Computed values

- Nb2S5 [Pbam], at 7.5 GPa: DFT (PBEsol) density 4.255 g/cm3, mean distance to the closest neighbouring atom 2.338 Å, min. NN distance for Nb 2.322 Å
- rock-salt SnS [Fm-3m]: SevenNet-0 (machine-learned potential) cell volume per atom 25.0 Å³ per atom; vs lab value: volume = 24.39 Å³/atom (diffraction)
- HfGeSi2O8 [P3m1]: DFT (PBE) (remark: doubtful: it includes the strain energy of another functional's geometry) enthalpy of formation -2.46 eV/atom
- Cu2GaScO4 [P-3m1], using the Cu2GaAlO4 cell parameters: AM05 computed smallest direct gap 2.048 eV
- TiTaC [P3m1]: DFT (PBEsol) mean density of states in a window of roughly ±0.2 eV centred on EF 1.002 states/eV per atom, mean Fermi velocity ⟨vF⟩ 2.596 10⁵ m/s
- Ge2In2STe4 [Cm]: DFT (PBE) cell volume per atom 29.0 Å³ per atom
- CuC2N2Te2 [C2/m]: DFT-LDA (remark: without LO-TO splitting) top zone-centre optical mode 2148 1/cm
- FeCoPtNi [Pmmm]: DFT (PBEsol) net magnetic moment μ 1.40 Bohr magnetons per atom; vs lab value: Fe0.25Co0.25Ni0.25Pt0.25 (alloy, Fm-3m): saturation moment per atom = 1.464 μB (magnetization isotherm at 50 K)
- HgAlO2 [R-3m], under an applied pressure of 4 GPa: rVV10 mean density of states in a window of roughly ±0.2 eV centred on EF 0.347 states/eV per atom, mean Fermi velocity ⟨vF⟩ 3.766 10⁵ m/s
- CuPt-ordered InGaSb2: WC computed electronic band gap 0.00 eV; vs lab value: Ga0.5In0.5Sb (alloy, F-43m): band gap = 0.43 eV
- Co3ZnF8 [P2/m]: DFT (PBE) maximum site-projected spin moment 2.706 μ_B
- NbVN2 [Pmm2]: DFT (r2SCAN) cell volume per atom 9.7 Å³ per atom
- ScNbCS [R3m], uniaxial strain ε = -1.6% along [0001]: DFT (PBEsol) mean density of states in a window of roughly ±0.2 eV centred on EF 0.298 states/eV per atom, mean Fermi velocity ⟨vF⟩ 3.422 10⁵ m/s, energy relative to the unstrained structure 2.956 meV per atom, applied uniaxial stress (σ > 0 for tension) -3.736 GPa
- Al4P2AsSb [Cm]: PET-OMAD-S (machine-learned potential) bulk modulus 69 GPa
- YScSi2O7 [C2], under biaxial strain of +2% in the (001) plane: CHGNet 0.3.0 (machine-learned potential) cell volume per atom 12.7 Å³ per atom
- TiAl (titanium aluminide) [P-6m2]: DFT-LDA cell volume per atom 15.8 Å³ per atom
- spinel CuFeCr4S8: DFT (PBE) (remark: not the ground state) density 3.977 g/cm3, mean distance to the closest neighbouring atom 2.312 Å, a-axis length 9.917 Å, average Fe-site bond length (4 nearest neighbors) 2.286 Å; vs lab value: a = 9.901 Å (spinel, powder, ordered tetrahedral cations)
- hunchunite (Au2Pb), under biaxial strain of +0.8% in the (001) plane: EAM (force field) energy relative to the unstrained structure 0.751 meV per atom, average in-plane stress (tensile positive) 0.707 GPa
- KFeCr2O8 [C2/m], under biaxial strain of -2% in the (001) plane: SevenNet-l3i5 (machine-learned potential) energy relative to the unstrained structure 2.927 meV per atom, average in-plane stress (tensile positive) -1.379 GPa
- In3Sn [Cmmm]: DFT (r2SCAN) cell volume per atom 26.6 Å³ per atom
- InScO3 [P3m1]: DFT-LDA enthalpy of formation -2.83 eV/atom
- Ba3MgV2O9 [P-3m1]: PBE+U cell volume per atom 13.0 Å³ per atom
- W2S3Te [Imm2], -1.2% biaxial strain in the (010) plane: PBE+D3(BJ) reciprocal of the direction-averaged inverse hole effective mass 1.248 m_0, energy relative to the unstrained structure 4.523 meV per atom, average in-plane stress (tensile positive) -3.120 GPa
- NaCrTe2 [R-3m]: DFT (r2SCAN) (remark: doubtful: it includes the strain energy of another functional's geometry) enthalpy of formation -0.75 eV/atom
- TiGeO4 [Cmmm], on the lattice of SnGeO4: PET-OMat-S+D3(BJ) (machine-learned potential) bulk modulus 140 GPa
- omeiite (OsAs2) [Pnnm], under biaxial strain of +0.5% in the (010) plane: MACE-MPA-0 (machine-learned potential) lowest ω_opt(Γ) (< 0 if imaginary) 115.7 1/cm
- InGaZnO4 (IGZO) [R3m], uniaxial strain ε = -1.5% along [11-20]: DFT (PBEsol) mean strain normal to the load axis 0.527 %
- Ba2SrSeO6 [Fm-3m]: HSE06@PBE computed smallest direct gap 4.545 eV
- Ti2N2FBr [Pmm2]: DFT-LDA lowest ω_opt(Γ) (< 0 if imaginary) -144.8 1/cm
- Ta2NS [Amm2], uniaxial strain ε = -1.2% along [010]: DFT (PBE) mean density of states in a window of roughly ±0.4 eV centred on EF 0.421 states/eV per atom
- PbZrO3 (PZO) [I4/m], using the PbTiO3 cell parameters: r2SCANh computed electronic band gap 3.00 eV
- GaAlN2 [P3m1], under biaxial strain of -1.6% in the (0001) plane: DFT (PBEsol) electron effective mass m* 0.26 m_0